Computed values

AgLiO2 in P2_1/m was studied in HSE, where its calculated direct gap E_g^dir equals 2.45 eV.

Within r²SCAN, ordered Ba0.5Sr0.5Mn2N2 in P4/mmm is found to have a maximum local magnetic moment of 3.24 μ_B, a spontaneous magnetization of 0.00 T and an energy by which FM order is favored over the best competing order of -632 meV per magnetic atom.

BaCu2O2 in I4_1/amd was studied in r²SCAN, where its D_calc equals 5.98 g cm⁻³ and its cohesive energy (E_coh) equals 4.60 eV per atom.

TiPtZn2 in F-43m was studied in r²SCAN, where its D_calc equals 10.67 g cm⁻³, its signed distance to the hull of all other phases (positive above) equals 10 meV atom⁻¹, its cohesive energy (E_coh) equals 3.93 eV per atom and its DOS at E_F equals 0.38 per eV per atom.

Within r2SCAN+U+rVV10, Cl3LiV in P6_3/mmc is found to have an atomic volume of 28.9 A^3/atom.

Mn3O4Sr in R-3m was studied in r2SCAN+U, where its D_calc equals 5.34 g cm⁻³ and its signed distance to the hull of all other phases (positive above) equals 82 meV atom⁻¹.

Within r2SCAN+U, Mn2O5P in C2/c is found to have an atomic volume of 11.6 A^3/atom.

TiWFe2B2 in P-62m (no spin) was studied in r²SCAN, where its calculated bandgap energy equals 0.00 eV.

Br6Cs2CuSb in P3m1 was studied in HSEsol, where its enthalpy of formation equals -1.15 eV per atom.

SmVO3 in Pnma was studied in GGA-PBE, where its atomic volume equals 11.7 A^3/atom. In experiments on SmVO3 (Pm-3m), the volume is 11.77 Å³/atom (diffraction).

Within r²SCAN, Al2BaSi2 in P4/nmm is found to have a calculated bandgap energy of 0.00 eV.

Mn2Na2OS2 in I4/mmm was studied in r2SCAN+rVV10, where its atomic volume equals 16.8 A^3/atom.

As3BiMn2Sr2 in Imm2 was studied in r²SCAN, where its D_calc equals 5.96 g cm⁻³, its signed distance to the hull of all other phases (positive above) equals 18 meV atom⁻¹ and its cohesive energy (E_coh) equals 3.50 eV per atom.

Co6Nb2W5 in R3m was studied in r²SCAN, where its shear modulus G equals 151 GPa and its modulus of elasticity equals 385 GPa.

Mg2Ru5Sn3 in R-3m was studied in r²SCAN, where its enthalpy of formation equals -0.15 eV per atom.

CuO4V in Imma was studied in r2SCAN+U, where its atomic volume equals 10.9 A^3/atom.

Al2ClF5 in Cmcm was studied in r2SCAN+rVV10, where its enthalpy of formation equals -3.47 eV per atom.

Within r²SCAN, Mn2PtAg5B2 in Pmmn (remark: the magnetic order is undecided) is found to have a maximum local magnetic moment of 2.93 μ_B, a spontaneous magnetization of 0.45 T, a Fermi-level spin polarization magnitude of 10 % and an energy by which FM order is favored over the best competing order of 0.0 meV per magnetic atom.

CoMn in P4/mmm was studied in GGA-PBE, where its D_calc equals 8.58 g cm⁻³, its signed distance to the hull of all other phases (positive above) equals -63 meV atom⁻¹, its cohesive energy (E_coh) equals 4.54 eV per atom and its DOS at E_F equals 0.64 per eV per atom.

Ga3MnO6 in C2/m was studied in r²SCAN, where its calculated bandgap energy equals 2.28 eV.

RbTlO2 in R-3m was studied in HSE, where its calculated bandgap energy equals 2.11 eV.

Within r²SCAN, BNbRe2 in Pnma is found to have an atomic volume of 13.1 A^3/atom.

MgP2Zn2 in P-3m1 was studied in HSE, where its calculated direct gap E_g^dir equals 2.19 eV.

Within the RPA on formation and cohesion (on PBEsol's orbitals), BNbTc in P-62m is found to have a RPA formation energy of -0.62 eV per atom.